First-principles data

α-Cu2BaSe2; HSE06; computed E_gap 1.73 eV [experiment: band gap = 1.63 eV (diffuse reflectance)]
Zn2SrP2 [#164], indium at the zinc position, 1 in 12; AM05 (remark: doubtful); computed largest energy gap near the Fermi level 0.542 eV [experiment: undoped Zn2SrP2 (P-3m1): band gap = 1.7 eV (powder, diffuse reflectance)]
SnCa4GeTe6 [#12]; HSE06; Hill-averaged shear modulus G_H 26.02 GPa; VRH Young's modulus 64.64 GPa; ν_VRH 0.242; polycrystalline P-wave velocity 3.956 km s⁻¹; v_t (polycrystal) 2.308 km s⁻¹; Debye temperature (elastic) 240.9 K
ScZrTi2P2 [I4mm], neutral Ti vacancy, 30-atom cell; mBEEF; density of electronic states g(E) within roughly 0.4 eV on either side of the Fermi level 0.713 states/eV per atom
MoV10 [#12], (001) face, 11.2 Å film; MACE-MPA-0 (machine-learned potential); surface energy σ 3.04 J/m^2
SnCu2S3 [#36], (100) face, 11.4 Å film; PBEsol; CBM depth below vacuum 4.60 eV
CoAuNa2O4 [#38], chlorine at the oxygen position (5-fold site), 1 in 16; PBEsol (remark: not the ground state); total spin moment per cell 9 μ_B; highest spin moment of any atom 2.355 μ_B
BaCaS2 [P63/mmc], (11-20) surface, 8.3 Å film; PBEsol; valence band maximum below the vacuum level 3.97 eV
AlLa2Si2 [#127], neutral vacant lanthanum site, 30-atom cell; PBEsol; density of electronic states g(E) within roughly 0.4 eV on either side of the Fermi level 0.435 states/eV per atom
Al2AgTi [#99], (110) face, 4.2 Å film; r2SCAN+SOC; WF 4.12 eV
Cu2PbSr3O6 [#5]; HSE06 (remark: doubtful); magnetic moment per atom 0.00 Bohr magnetons per atom
Sn3Si2 [#74]; r2SCAN+rVV10; density of electronic states g(E) within roughly 0.4 eV on either side of the Fermi level 0.087 states/eV per atom
La4PdAg3 [P4/mmm], Cd substituting for Pd, 1 in 4; MACE-MPA-0 (machine-learned potential); substitution energy E_sub 1.00 eV
L12 AlNi3; HSE06; computed E_gap 0.00 eV [experiment: band gap = 0 eV (Cu3Au type, a metal, no gap)]
Sn4Ni2Co [#12]; MACE-MPA-0 (machine-learned potential); cell volume per atom 18.1 A^3/atom
Ti2TaO6 [#136]; mTASK; magnetic moment per atom 0.11 Bohr magnetons per atom
RbCrSe2 [R3m], neutral Se vacancy (site 1 of 2), 28-atom cell; HSE06; computed ε(lowest unoccupied) − ε(highest occupied) 0.000 eV; total spin moment per cell 23 μ_B; highest spin moment of any atom 3.578 μ_B
Mn2Zn5, (001) film, about 10 Å thick ({11-23} on the underlying hexagonal axes); r2SCAN (remark: not the ground state); computed E_gap 0.00 eV
Cr3Si-type PtV3, cadmium at the platinum position, 1 in 8; r2SCAN; substitution energy E_sub 3.06 eV
AlZn2La3 [#123]; PET-OMat-S (machine-learned potential); formation energy from the elements -0.34 eV per atom
Rh4Ni2In2BC [I4/mmm]; r2SCAN; compression modulus 212 GPa
CdZnO2 [Cmmm], Al substituting for Cd, 1 in 8; SevenNet-0 (machine-learned potential); substitution energy E_sub -4.18 eV
SnGeN2 [#46]; r2SCAN; lattice parameter a 5.660 Å; cell parameter along the b axis 7.730 Å; lattice parameter c 5.088 Å; theoretical density 6.545 g/cm^3; mean NN distance 1.952 Å; avg. distance from Ge to its 4 NNs 1.877 Å
Cd2ZnS3 [Cm]; HSE12; median photon energy hν for optical transitions 7.457 eV
L12 Mn3Ge, tin at the manganese position, 1 in 24; r2SCAN+rVV10 (remark: doubtful); total spin moment per cell 68.22 μ_B
Al3Cu3Ir2 [#156]; HISS; computed E_gap 0.00 eV
Hf2ZrNbN4 [P4/mmm]; PBEsol; density of electronic states g(E) within roughly 0.4 eV on either side of the Fermi level 0.377 states/eV per atom
CrB-type GaLa, (100) face, 4.5 Å film; PBEsol; computed E_gap 0.00 eV
AlCrGaInO6 [#146]; LDA; orbital magnetic moment of the most magnetic element -0.035 μ_B; ν_VRH 0.293; polycrystalline P-wave velocity 7.734 km s⁻¹; v_t (polycrystal) 4.182 km s⁻¹; Debye temperature (elastic) 652.0 K
NiFeCu2Zr8 [#89]; OFR2; density of electronic states g(E) within roughly 0.4 eV on either side of the Fermi level 1.264 states/eV per atom
AgMg2O6I [#146], cadmium at the silver position, 1 in 4; TM; computed largest energy gap near the Fermi level 1.090 eV; computed ε(lowest unoccupied) − ε(highest occupied) 0.000 eV
In3Ag13 [#38], neutral indium-on-silver antisite (site 4 of 7), 32-atom cell; r2SCAN; density of electronic states g(E) within roughly 0.4 eV on either side of the Fermi level 0.261 states/eV per atom